Calculated properties

With GGA-PBEsol, we obtain for B2 AlIr (in the AlCu lattice) (remark: doubtful) an electronic density of states near the Fermi level (within about 0.2 eV) of 0.238 states/eV per atom.
With GFN1-xTB (tight binding), we obtain for monoclinic NbW6 in #12 ((001) plane strained biaxially by +3%) a V/N of 17.5 Å3/atom.
With WC, we obtain for tetragonal CoGa3 in #136 a calculated band gap of 0.00 eV. Experimentally, it has a band gap of 0 eV (tetragonal, a metal, no gap).
With GGA-PBE, we obtain for hexagonal WMoSe4 in #187 (remark: doubtful: it includes the strain energy of another functional's geometry) a heat of formation of -0.59 eV per atom.
With SevenNet-l3i5 (machine-learned potential), we obtain for orthorhombic MnFe2Pd4Pt5 in #25 (remark: without LO-TO splitting) an ω_max(Γ) of 236 cm⁻¹.
With B3LYP, we obtain for trigonal In2BN3 in #156 a calculated direct gap E_g,dir of 1.677 eV.
Calculations on rhombohedral Li2MgSi2O6 in #148 with GGA-PBE yield a calculated band gap of 3.49 eV.
Calculations on hexagonal LiCo6B4 in #187 (in the LiCo6P4 lattice) with WC (remark: doubtful: a control may not isolate what it is meant to, or may not be quite as described) yield a magnetic moment per atom of 0.42 Bohr magnetons per atom.
With MACE-MPA-0 (machine-learned potential), we obtain for orthorhombic MnGe3S2Se2 in #44 ((001) plane strained biaxially by +1.5%) a V/N of 21.3 Å3/atom.
Calculations on orthorhombic ZrTiN2 in #59 with GGA-PBE yield a V/N of 10.9 Å3/atom.
With GFN1-xTB (tight binding), we obtain for trigonal Zr2S3Se in #156 (remark: doubtful: it relaxed to a cell whose proportions differ from the given one's by over 8%) a compression modulus of 52 GPa.
Calculations on monoclinic Cr2VAs2I2 in #12 ([001] axis strained uniaxially by +2.4%) with GGA-PBE yield a magnetic moment per atom of 1.29 Bohr magnetons per atom.
With SevenNet-0+D3(BJ) (machine-learned potential), we obtain for monoclinic In2Sb2Se3Te3 in #8 a V/N of 28.3 Å3/atom.
Calculations on tetragonal Fe4CoPt5 in #123 with GGA-PBEsol yield a unit-cell parameter a of 2.676 Å, a lattice parameter c of 18.62 Å, a D_calc of 15.66 g/cm3 and a mean nearest-neighbour distance of 2.650 Å.
With PET-OMAD-S (machine-learned potential), we obtain for tetragonal W3Nb2 in #139 a V/N of 16.4 Å3/atom.
With GGA-PBEsol, we obtain for tetragonal Cs2SiCl2F4 in #139 ((110) plane strained biaxially by -1%) an effective mass of electrons of 0.50 m_0.
Calculations on a sheet of Bi2InSbSe6 with HSE06@PBE yield a calculated direct gap E_g,dir of 1.621 eV.
With GGA-PBEsol, we obtain for trigonal Mg3STe2 in #156 a Debye temperature from elastic constants of 211.9 K.
Calculations on Ga8Te3Se3S2 in Pm with PET-OMAD-S+D3(BJ) (machine-learned potential) yield a compression modulus of 37 GPa.
With LDA, we obtain for hexagonal NaSnP in #186 a heat of formation of -0.32 eV per atom.
Calculations on Cu2InGaO4 in P2/m (-3% uniaxial strain along [100], other dimensions held) with r²SCAN yield an effective mass of electrons of 0.50 m_0.
Calculations on CsCl-type AlCo with LDA yield an electronic density of states near the Fermi level (within about 0.2 eV) of 0.390 states/eV per atom.
With r²SCAN, we obtain for monoclinic HfTaSi2O8 in #12 ((100) plane strained biaxially by -1.5%) (remark: doubtful) an electronic density of states near the Fermi level (within about 0.4 eV) of 0.079 states/eV per atom.
With PET-OMAD-S+D3(BJ) (machine-learned potential), we obtain for a sheet of PdPtSe2S2 (remark: without LO-TO splitting) an ω_max(Γ) of 426 cm⁻¹.
With SevenNet-l3i5 (machine-learned potential), we obtain for tetragonal BaSrHfTiO6 in #82 a V/N of 13.6 Å3/atom.
Calculations on Na2Ti3Cl8 in R3m with WC yield a reciprocal of the direction-averaged inverse hole effective mass of 5.078 m_0.
Calculations on trigonal CGeSi4 in #156 with PET-MAD-S 1.6 (machine-learned potential) yield a lowest q = 0 optical phonon frequency ν_opt (minus sign if imaginary) of 94.11 cm⁻¹.
Calculations on monoclinic HfSnS4 in #12 ([001] axis strained uniaxially by -3.6%) with PBE+D3(BJ) yield a unit-cell parameter a of 13.05 Å, a lattice parameter b of 3.654 Å, a lattice parameter c of 6.129 Å, a D_calc of 5.380 g/cm3, a mean nearest-neighbour distance of 2.548 Å and a minimum first-shell coordination distance d_min of Hf of 2.541 Å.
Calculations on orthorhombic Fe2Pt3PdNi2 in #25 with EAM (force field) yield a compression modulus of 204 GPa.
Calculations on orthorhombic CaPbTi2O6 in #25 with LDA (remark: doubtful) yield an effective mass of electrons of 0.94 m_0.
Calculations on rhombohedral AgBiF4 in #166 with GGA-PBE yield a heat of formation of -1.90 eV per atom.
Calculations on orthorhombic BiTaO4 in #65 with GGA-PBEsol yield a V/N of 14.1 Å3/atom. Experimentally, BiTaO4 (Pnna) has a volume of 13.72 Å³/atom (diffraction).